PET-OMat-S (machine-learned potential) gives Ga2AgPt2 (P-3m1) (remark: without LO-TO splitting) an ω_max(Γ) of 192 cm⁻¹. PBEsol predicts that Pd3Rb2Se4 (Fmmm) (remark: doubtful) has a hole conductivity effective mass (directional harmonic mean) of 0.948 m_e. PET-OMat-S (machine-learned potential) gives CaF2-type iron disilicide (remark: without LO-TO splitting) an ω_max(Γ) of 303 cm⁻¹. SOGGA predicts that ordered CGe0.5Si3.5 (R3m) has an electronic density of states near the Fermi level (within about 0.2 eV) of 0.141 states/eV per atom. SevenNet-l3i5+D3(BJ) (machine-learned potential) gives ordered Ga0.5Al0.5N (P3m1) ((10-10) biaxial strain, ε = -1.2%) an average volume per atom of 11 Å^3/atom. PBEsol gives Sr4N2HCl (R-3m) a lowest zone-center optical phonon frequency (negative if imaginary) of 43.59 cm⁻¹, an average ε∞ of 5.253, a mean long-wavelength refractive index of 2.292 and a birefringence (ne − no) of -0.083. r²SCAN predicts that IrRuNb6 (Pm-3) has an average volume per atom of 17 Å^3/atom. LAK gives NaCaAt3 (P63/mmc) a calculated energy band gap of 1.9 eV. HISS gives ordered Ba0.5Sr0.5NbO3 (Fm-3m) an electronic density of states near the Fermi level (within about 0.2 eV) of 0.204 states/eV per atom. r²SCAN predicts that ordered Zr1.5Ti0.5N2O (Cm) (remark: doubtful: the cell and its end members may not have kept one structure) has a mixing energy relative to Ti2N2O and Zr2N2O in the C2/m structure of 0.549 meV/atom. LDA predicts that CaO (burnt lime) (P63/mmc) (remark: without LO-TO splitting) has an ω_max(Γ) of 538 cm⁻¹. As measured, CaO (Fm-3m) has a highest zone-centre phonon of 295 cm⁻¹ (infrared dielectric response). r2SCAN+D3(BJ) gives Sb2S2Se (R-3m) (at p = 3 GPa) a lowest zone-center optical phonon frequency (negative if imaginary) of 60.35 cm⁻¹. SCAN gives BiLiCs2Br6 (Fm-3m) a calculated energy band gap of 3.2 eV. r²SCAN gives Al3ZnBa (I4mm) an electronic density of states near the Fermi level (within about 0.2 eV) of 0.329 states/eV per atom, an isotropically averaged Drude plasma energy of 4.509 eV, a basal-plane Drude plasma energy ħω_p of 4.962 eV, an unscreened plasma frequency along c of 3.429 eV, a direction-averaged resistivity scaling figure of merit (ρ0λ) of 18.60 10⁻¹⁶ Ω m² and a ρλ figure of merit for basal-plane transport of 16.29 10⁻¹⁶ Ω m². HSE06 gives AlCu2Y (R-3m) a calculated energy band gap of 0.0 eV. r²SCAN gives GaSr3O (Pm-3m) a formation energy per atom of -1.4 eV atom⁻¹. PET-OMat-S (machine-learned potential) gives AuInSn (P63mc) a bulk elastic modulus of 47 GPa. LDA (VWN) predicts that BiLiCa (I4/mmm) (at the lattice parameters of CaMgBi) has a calculated energy band gap of 0.0 eV. PBEsol predicts that In2SeS (R3m) has an average volume per atom of 24 Å^3/atom. PET-MAD-S 1.6 (machine-learned potential) gives Al5P4Sb (I-4) a bulk elastic modulus of 71 GPa. PBEsol predicts that Li2BeSiTe4 (I-4) has an average volume per atom of 27 Å^3/atom. HSE06 gives PbGeSi6 (Cm) a calculated minimum vertical band gap of 0.797 eV. HSE06 gives Al3N2Sb (P3m1) an average volume per atom of 15 Å^3/atom. PET-OMAD-S (machine-learned potential) predicts that Ba2MgAl2As4 (C2/m) has an isotropic shear modulus μ (Hill approximation) of 25.14 GPa, a polycrystalline Young's modulus (Hill) of 63.68 GPa, an isotropic Poisson ratio (VRH) of 0.266, a longitudinal sound speed in the polycrystalline material of 4.040 km s⁻¹, a transverse elastic wave velocity in the polycrystal of 2.280 km s⁻¹ and a θD from elastic constants of 258.6 K.